Calculated properties

crystal & symmetry & functional & remark & mean atomic volume [Å3/atom] & experimental value \\
\hline
Ni4Pt3Fe & Immm, no. 71 & r2SCAN & - & 12.7 & - \\
Ag3Y3Cd5Mg & Imm2, no. 44 & SevenNet-0 (machine-learned potential) & - & 22.4 & - \\
Zn2AuSrGe & Fmm2, no. 42 & r2SCAN & - & 20.5 & - \\
TaNbNi8Al2 & P-4m2 & HSE06 & - & 12.1 & - \\
GaAl4N5 & Imm2 & PBEsol & doubtful: it relaxed to a cell whose proportions differ from the given one's by over 8% & 10.7 & - \\
Mn2VAs & Fm-3m, no. 225 & PBEsol & - & 11.3 & - \\
ordered Cd0.2Hg0.8Se0.4Te0.6 & I-4m2, no. 119 & AM05 & - & 32.9 & - \\
Mg2Ir3Sb & P-3m1 & r2SCAN & - & 15.4 & - \\
Co3Si & Cmcm, no. 63 & PET-OMat-S (machine-learned potential) & - & 10.7 & - \\
ordered Zn0.3Cd0.1Hg0.6S0.4Te0.6 & Pm, no. 6 & PET-OMat-S+D3(BJ) (machine-learned potential) & - & 29.1 & - \\
Al2LuLaO6 & P4/mmm, no. 123 & PBEsol & - & 10.2 & - \\
Sn2ZrSSe5 & Cm, no. 8 & r2SCAN+D3(BJ) & - & 25.8 & - \\
PdRb2N2O4Cl2 & Cmce, no. 64 & PBEsol & - & 20.1 & volume = 20.71 Å³/atom (diffraction) \\
Rb5Cl4I & C2/m & r2SCAN & - & 38.8 & - \\
L12 Al3Yb & - & PET-OMat-S (machine-learned potential) & - & 18.7 & - \\
MoW3Rh8 & Cm & r2SCAN & - & 14.2 & - \\
Zn4Cu5Ag & P4/mmm, no. 123 & PET-OMAD-S (machine-learned potential) & - & 12.7 & - \\
Co4Nb2VHf5 & I4/mmm, no. 139 & SevenNet-0 (machine-learned potential) & - & 16.5 & - \\
Au2SeCl2 & P-1, no. 2 & r2SCAN & - & 24.5 & - \\
ordered In0.5Ga0.5Te0.25S0.75 & Fmm2, no. 42 & r2SCAN & - & 25.8 & - \\
MoLiCsO4 & P63, no. 173 & r2SCAN & - & 19.3 & - \\
Sn2Pd2Ba & P4/nmm, no. 129 & r2SCAN & - & 24.5 & - \\
lonsdaleite (C) & P63/mmc & TPSS & - & 5.7 & volume = 5.56 Å³/atom (diffraction) \\
L12 Ni3Ge & Pm-3m & PET-OMat-S (machine-learned potential) & - & 11.4 & - \\